| formula | symmetry | case | lab value | method | remark | result |
|---|---|---|---|---|---|---|
| GaAlSc4N6 | C2/m, #12 | +1.6% biaxial strain parallel to (001) | - | DFT (PBEsol) | without LO-TO splitting | highest optical phonon frequency at Γ 641 cm-1 |
| Cu2InGaO4 | P-3m1 | - | - | AM05 | - | average volume per atom 12 Å³ per atom |
| YZn2 | P63/mmc | - | YZn2 (Imma): formation enthalpy = -143.8 kJ/mol (powder, 298 K, zinc vapour pressure by dew point) | DFT (PBEsol) | - | formation enthalpy -0.4 eV/atom |
| CoFe2Pt4Ni5 | Pmm2 | - | - | r2SCAN meta-GGA | - | net magnetic moment μ 1.2 μB per atom |